Ag1 Li2 N1 (P4/mmm, No. 123); GGA-PBEsol; bulk modulus B0: 53 GPa
B1 N1 (P-6m2, No. 187), ε_[11-20] = +0.5%, uniaxial; GFN1-xTB (tight binding); mean atomic volume: 9 Å^3/atom [lab value: unstrained B1 N1 (F-43m): volume = 5.91 Å³/atom (diffraction)]
Ti1 W1 (Cmmm, No. 65); PET-MAD-S 1.6 (machine-learned potential); lowest ω_opt(Γ) (< 0 if imaginary): 141.6 1/cm
Al1 B1 N2, 2D form; RPBE+D3; EA: 1.9 eV
La1 Ni3 Pb2 (P6/mmm, No. 191), at 3 gigapascals; GGA-PBE; volumetric change: -3.227 %
Al1 As1 Ga2 P2 (Imm2, No. 44); GGA-PBE; electron effective mass m*: 0.11 m_e
PbZrTe3 (P63/mmc); r²SCAN (remark: doubtful: it includes the strain energy of another functional's geometry); formation energy: -0.5 eV/atom
Sc2 Sn1 Te4, 2D form; GGA-PBEsol; EA: 4.6 eV